Calculations on Mg3ZnSeTe3 [Cm] (+0.75% biaxial strain in the (100) plane) with PBEsol yield a lowest zone-center optical phonon frequency (negative if imaginary) of 38.33 cm⁻¹.
With HSE06, we obtain for wurtzite SiGe [P63mc] (at 3 GPa) a calculated energy band gap of 0.95 eV. Measurements on Si0.5Ge0.5 (alloy, amorphous) find an optical gap of 1.43 eV (film, hydrogenated a-Si,Ge:H, about 50 at.% Ge, magnetron sputtered, Tauc plot).
With BEEF-vdW, we obtain for IrAsTe [Pca2$_1$] a conduction-band effective mass of 1.35 mₑ.
Calculations on Na3Li3TePo2 [Imm2] with r²SCAN yield an a of 5.002 angstrom, a cell parameter along the b axis of 14.99 angstrom, a lattice constant c of 7.072 angstrom, a calculated density of 3.979 g/cm³, a mean nearest-neighbor separation of 3.034 angstrom and a shortest Na nearest-neighbour distance of 3.026 angstrom.
Calculations on BiSbTe$_3$ [Pmn2$_1$] with r2SCAN+D3(BJ) yield a formation energy from the elements of -0.15 eV per atom.
Calculations on MgZnS2 [P-4m2] (-1% biaxial strain in the (001) plane) with mBJ yield a calculated energy band gap of 4.23 eV.
Calculations on Sn2Ge2RuP4 [P1] with HSE06 yield an average volume per atom of 19.9 A^3/atom.
Calculations on SrCaBi2O6 [R3] (-2.25% biaxial strain in the (10-10) plane) with r2SCAN+D3(BJ)-ATM yield an average high-frequency dielectric constant of 4.592 and a long-wavelength index of refraction (isotropic average) of 2.143.
With PBEsol, we obtain for Ba2Zn2Sb2O [P63/mmc] a lowest zone-center optical phonon frequency (negative if imaginary) of 36.83 cm⁻¹.
Calculations on Sc$_5$LaO$_9$ [Cm] (uniaxial [010] strain of -2.4%, laterally clamped) with PBEsol yield a static k value of 21.8.
With r²SCAN, we obtain for Au$_2$NaKSe$_2$ [Amm2] an a of 6.536 angstrom, a cell parameter along the b axis of 6.196 angstrom, a lattice constant c of 8.301 angstrom, a calculated density of 6.065 g/cm³ and a mean nearest-neighbor separation of 2.669 angstrom.
Calculations on AlPd$_2$Y [P6$_3$/mmc] (at a pressure of 6 GPa) with r²SCAN (remark: without LO-TO splitting) yield an ω$_{max}$(Γ) of 310 cm⁻¹.
With N12, we obtain for gallium orthoniobate [F$\bar{4}$3m] (uniaxial [110] strain of +1.5%, laterally clamped) a lowest zone-center optical phonon frequency (negative if imaginary) of 76.71 cm⁻¹, an average high-frequency dielectric constant of 2.365 and a long-wavelength index of refraction (isotropic average) of 1.538.
Calculations on MnPtCaSi$_2$ [I$\bar{4}$m2] with optB88-vdW yield an average volume per atom of 16.7 A^3/atom.
With PET-OMat-S+D3(BJ) (machine-learned potential), we obtain for Bi$_2$S$_2$Se [R$\bar{3}$m] (under uniaxial strain of +0.8% in the [1$\bar{1}$00] direction) an energy difference ΔE with respect to the unstrained lattice of 0.289 meV atom⁻¹ and an axial stress under uniaxial loading (tensile positive) of 0.445 GPa.
Calculations on NaZnP [P-6m2] with AM05 yield a reciprocal of the direction-averaged inverse hole effective mass of 0.255 mₑ.
With optB88-vdW, we obtain for Pt$_2$SSe$_2$Te [P3m1] an average volume per atom of 22.4 A^3/atom.
With MACE-MPA-0 (machine-learned potential), we obtain for AuCs$_3$Br$_2$ [I4/mmm] a second-order elastic constant C$_{44}$ of 1.85 GPa, a Poisson's ratio (Voigt–Reuss–Hill average) of 0.308, a longitudinal wave speed c$_L$ in a polycrystal of 1.762 km s⁻¹, a shear sound speed (polycrystalline) of 0.928 km s⁻¹ and an elastic-constant Debye temperature T$_D$ of 84.35 K.
Calculations on Fr$_2$AsOClF$_4$ [I4mm] with optB86b-vdW yield a calculated energy band gap of 2.61 eV.
With HSE06, we obtain for Sc3As2 [R-3m] an average volume per atom of 22.8 A^3/atom. Experimentally, Sc3As2 (Pnma) has a volume of 20.49 Å³/atom (diffraction).
With BEEF-vdW, we obtain for In$_6$Cu$_2$YLa [Amm2] a N(E) within ~0.4 eV of E$_F$ of 0.367 states/eV per atom.
With PBEsol, we obtain for AgSc$_3$Mg$_2$ [P4/mmm] (remark: without LO-TO splitting) an ω$_{max}$(Γ) of 263 cm⁻¹.
With BEEF-vdW, we obtain for PbPtLi$_2$Sr [I4mm] a N(E) within ~0.2 eV of E$_F$ of 0.400 states/eV per atom.
Calculations on LaBa$_2$SbO$_6$ [Fm$\bar{3}$m] with SCAN+rVV10 yield an average volume per atom of 16.1 A^3/atom.